DFT results

formula & symmetry & case & functional & remark & average volume per atom [Å³ per atom] & experiment \\
\hline
Ti$_4$HfCN$_4$ & R3m & -0.75% isotropic strain within the (0001) plane & GFN1-xTB (tight binding) & - & 9.4 & - \\
Mn$_3$Fe$_9$Co$_4$ & Pmmm & +1.5% [001] uniaxial strain & MEAM (force field) & - & 11.8 & - \\
orthorhombic WTe$_2$ & - & -2% [010] uniaxial strain & PBE+D3(BJ) & - & 24.6 & - \\
Pd & Fm-3m & - & DFT (PBE) & - & 15.4 & volume = 14.71 Å³/atom (diffraction) \\
cubic CsPbCl3 & Pm-3m & - & PET-MAD-S 1.6+D3(BJ) (machine-learned potential) & - & 35.9 & volume = 35.22 Å³/atom (diffraction) \\
Cr$_2$Tl & I4/mmm & - & PET-MAD-S 1.6 (machine-learned potential) & - & 15.4 & - \\
WO3 & Cmcm & - & DFT-LDA & - & 13.5 & WO3 (P21/c): volume = 13.22 Å³/atom (diffraction) \\
Pb$_3$STe$_2$ & P-3m1 & - & WC & - & 31.1 & - \\
Pb$_5$Ge$_3$O$_8$ & Cm & P = 1 GPa & DFT-LDA & - & 15.7 & - \\
LiBiZr$_2$O$_6$ & P4/mmm & - & DFT (PBE) & - & 14.1 & - \\
W4S3Se4Te & P3m1 & at 1 GPa & GFN1-xTB (tight binding) & - & 17.8 & - \\
Ir$_3$Ge$_7$ & Im-3m & -0.5% [001] uniaxial strain & PET-MAD-S 1.6 (machine-learned potential) & - & 16.5 & - \\
B$_6$N$_5$Sb & P-62m & - & DFT-LDA & - & 10.5 & - \\
fluorite-type Al$_2$Cu & - & P = 10 GPa & PBE+D3 & - & 14.4 & Al2Cu (I4/mcm) at ambient pressure: volume = 14.96 Å³/atom (diffraction) \\
LaOBiS$_2$ & P4/nmm & -0.75% [110] uniaxial strain & PET-MAD-S 1.6+D3(BJ) (machine-learned potential) & - & 22.3 & - \\
AgTlTe & Pnma & - & DFT (PBE) & - & 29.0 & volume = 27.63 Å³/atom (diffraction) \\
Y$_2$ScInN$_4$ & Cm & - & PET-OMAD-S (machine-learned potential) & - & 13.1 & - \\
monoclinic Li$_2$MnO$_3$ & - & +1.6% [010] uniaxial strain & CHGNet 0.3.0 (machine-learned potential) & - & 8.7 & unstrained Li2MnO3 (C2/m): volume = 8.24 Å³/atom (diffraction) \\
SnGe2SiO8 & P3 & - & SevenNet-0 (machine-learned potential) & - & 19.1 & - \\
Ge$_3$Si & P-3m1 & - & Tersoff (force field) & - & 21.9 & - \\
Ta2O5 & Pmmn & -1.5% uniaxial strain along [010] & PET-OMAD-S (machine-learned potential) & - & 13.7 & unstrained Ta2O5 (Pmmm): volume = 12.73 Å³/atom (diffraction) \\
BaCaMn$_2$Bi$_4$ & P4mm & +2% isotropic strain within the (100) plane & SevenNet-l3i5 (machine-learned potential) & not the ground state & 30.7 & - \\
purple plague (AuAl$_2$) & Fm-3m & - & optB88-vdW & - & 19.1 & volume = 18.00 Å³/atom (diffraction) \\
alpha-LiAlO$_2$ & R-3m & +2.4% [1-100] uniaxial strain & rigid-ion Morse (force field) & - & 8.0 & unstrained LiAlO2 (P41212): volume = 10.43 Å³/atom (345 K, diffraction) \\
Zr5CN4 & R-3m & -0.8% biaxial strain in the (10-10) plane & DFT (PBEsol) & - & 11.9 & - \\
tetragonal SiS$_2$ & - & - & SevenNet-0 (machine-learned potential) & - & 23.2 & volume = 21.34 Å³/atom (diffraction) \\
PbSe & Fm-3m & P = 4 GPa & r2SCAN meta-GGA & - & 27.6 & PbSe (Fm-3m) at ambient pressure: volume = 28.45 Å³/atom (120 K, diffraction) \\
MnPdNi2 & I4/mmm & - & DFT (PBE) & - & 12.7 & - \\
La$_2$O$_3$ & P6/mmm & - & MACE-MPA-0 (machine-learned potential) & - & 22.9 & La2O3 (Ia-3): volume = 18.62 Å³/atom (diffraction) \\
PbSb$_2$O$_6$ & R3 & - & DFT (PBEsol) & - & 14.7 & PbSb2O6 (P-31m): volume = 14.54 Å³/atom (diffraction) \\
HfSnS$_2$Se$_2$ & P3m1 & -2.4% isotropic strain within the (0001) plane & PBE+D3(BJ) & - & 22.7 & - \\
SnGe & Imm2 & +2% [010] uniaxial strain & GFN1-xTB (tight binding) & - & 28.5 & - \\